First-principles data

| Compound | Symmetry | Case | Functional | Remark | Result | expt. |
|---|---|---|---|---|---|---|
| monoclinic CSi₆Sn₃ | Cm | - | HSE06 hybrid DFT | - | ΔEf 0.3 eV per atom | - |
| trigonal Al₃GaN₂P₂ | P3m1 | - | r2SCAN meta-GGA | - | ΔEf -0.6 eV per atom | - |
| rhombohedral Ca₂NiRh₃ | R-3m | - | GGA-PBEsol | - | DOS near EF (about ±0.2 eV) 0.900 states/eV per atom; arithmetic mean of the Voigt and Reuss shear moduli 57.16 GPa; E_Hill 150.0 GPa; single-crystal elastic constant C11 222.7 GPa; single-crystal elastic constant C12 113.6 GPa; single-crystal elastic constant C13 77.75 GPa | - |
| Mg3HgTe4 | P-43m | +1.5% uniaxial strain along [001] | GGA-PBEsol | - | elastic strain energy 0.495 meV/atom; σ (uniaxial, tension positive) 0.322 GPa | - |
| monoclinic AgO₃Te | P2₁/m | - | r2SCAN meta-GGA | - | calculated Eg^dir 1.814 eV | - |
| La2Mn2O3Se2 | I4/mmm | - | optB86b-vdW | - | net magnetic moment μ 0.0 μB per atom | - |
| tetragonal Al₃P₂Sb | P-4m2 | - | r2SCANh | - | calculated bandgap energy 1.4 eV | - |
| tetragonal AlCu₂InTe₄ | I-42m | - | PET-OMAD-S+D3(BJ) (machine-learned potential) | - | average volume per atom 27 Å^3/atom | - |
| tetragonal GaOsTl | I4mm | - | PET-OMat-S (machine-learned potential) | without LO-TO splitting | ω_max(Γ) 206 cm-1 | - |
| monoclinic Al₃In₃P₅Sb | Cm | - | HSE06 hybrid DFT | - | unit-cell parameter a 15.17 angstrom; lattice parameter b 4.085 angstrom; c-axis length 9.774 angstrom; crystal density 3.993 g/cc; mean nearest-neighbour distance 2.442 angstrom; ∠(a, c) of the conventional cell 105.5 deg | - |
| orthorhombic GeHf | Cmcm | - | vdW-DF-cx | - | calculated bandgap energy 0.0 eV | GeHf (Pnma): band gap = 0 eV (metallic, no gap) |
| rhombohedral CdPb₃S₂Se₂ | R3m | - | r2SCAN meta-GGA | - | ΔEf -0.7 eV per atom | - |
| rhombohedral Ga₄HgP₄Te | R3m | -3.6% (0001) biaxial strain | r2SCAN+rVV10 | - | DOS near EF (about ±0.2 eV) 0.141 states/eV per atom; elastic strain energy 29.84 meV/atom; mean in-plane normal stress in the tension-positive convention -5.946 GPa | - |
| tetragonal Cs₄CuKO₂Te | P4/mmm | - | HSE06 hybrid DFT | - | calculated Eg^dir 2.024 eV | - |
| Kr | P63/mmc | at 1 GPa | r2SCAN+D3(BJ) | - | calculated Eg^dir 8.140 eV | Kr (solid, Fm-3m) at ambient pressure: band gap = 11.6 eV (single crystal) |
| tetragonal Pd₂TaZn | P4/mmm | - | HISS | - | DOS near EF (about ±0.2 eV) 0.366 states/eV per atom | - |
| rhombohedral CaGa₃LiRu | R3m | +0.75% (0001) biaxial strain | OFR2 | - | calculated bandgap energy 0.0 eV | - |
| trigonal Li₂Se₂Sr | P-3m1 | - | AM05 | - | average volume per atom 23 Å^3/atom | - |
| Ge4S3Te | C2/m | - | HSE03 | - | calculated bandgap energy 0.4 eV | - |
| trigonal CoFe₂Ir₆ | P-31m | +4.5% (0001) biaxial strain | optB88-vdW | - | average volume per atom 15 Å^3/atom | - |
| InGa3BSb5 | R3m | - | PET-OMat-S (machine-learned potential) | without LO-TO splitting | ω_max(Γ) 516 cm-1 | - |
| monoclinic Hf₃Se₄Te₂ | C2/m | - | DFT-LDA | - | DOS near EF (about ±0.2 eV) 0.136 states/eV per atom | - |
| tetragonal AlBi₂In | P-4m2 | - | PBEsol+D3(BJ)-ATM+SOC | - | calculated bandgap energy 0.0 eV | - |
| tetragonal CuIrNi | I4mm | P = 5 GPa | GGA-PBEsol | without LO-TO splitting | ω_max(Γ) 278 cm-1 | - |
| orthorhombic Ga₃LaPt | Fmm2 | - | HISS | - | DOS near EF (about ±0.4 eV) 0.353 states/eV per atom | - |
| hexagonal NiS | - | - | r2SCAN meta-GGA | - | average volume per atom 13 Å^3/atom | volume = 13.71 Å³/atom (300 K, diffraction) |
| TiNbP2 | P-3m1 | - | HISS | without LO-TO splitting | ω_max(Γ) 410 cm-1 | - |
| Sc2CdIn | Fm-3m | - | SevenNet-0 (machine-learned potential) | - | lowest zone-center optical phonon frequency (negative if imaginary) 75.88 cm-1 | - |
| Ba4SbBiO | I4mm | - | SevenNet-0 (machine-learned potential) | - | lowest zone-center optical phonon frequency (negative if imaginary) 35.46 cm-1 | - |
| hexagonal Ga₂Sb | P6₃/mmc | under uniaxial strain of +2.4% in the [0001] direction, other dimensions fixed | PET-OMAD-S (machine-learned potential) | without LO-TO splitting | ω_max(Γ) 128 cm-1 | - |
| rhombohedral Ge₃Si | R3m | +2% (0001) biaxial strain | GGA-PBEsol | - | elastic strain energy 9.392 meV/atom; mean in-plane normal stress in the tension-positive convention 3.289 GPa | - |
| monoclinic Au₂GeHgS₂Te₂ | C2 | fixed Ag₂HgGeS₂Te₂ cell | GGA-PBEsol | - | mean nearest-neighbour distance 2.464 angstrom; avg. NN distance at the Au site (4 neighbors) 2.611 angstrom | - |